DFT results

Calculations on AlAgS2 in R-3m with HSE06 yield a calculated energy band gap of 2.60 eV. As measured, AlAgS2 (I-42d) has a band gap of 3.13 eV (single crystal, room-temperature gap).

Calculations on Mg2SrAs2 in P-3m1 with the study of doping limits (r2SCAN+rVV10, against HSE06's band edges) yield a p-type pinning energy relative to the VBM of -0.24 eV, an n-type doping limit (E_CBM − EF) of -0.39 eV and a max(n-type doping limit below CBM, p-type doping limit above VBM) of -0.24 eV.